1. BiSe (space group P63/mmc): PBE+D3(BJ) mean atomic volume 26.7 Å^3/atom; vs experiment: BiSe (Fm-3m): volume = 26.87 Å³/atom (diffraction)
2. trigonal Sr₂GeTiO₆ (space group P3̄m1): PBEsol mean atomic volume 12.9 Å^3/atom
3. tetragonal AgV₂O₄ (space group I4₁/amd), FM spin arrangement: PBE mean atomic volume 11.8 Å^3/atom
4. tetragonal Al₂YLaO₆ (space group I4̄2m), uniaxial strain ∥ [100]: -1.6%: PBEsol mean atomic volume 10.4 Å^3/atom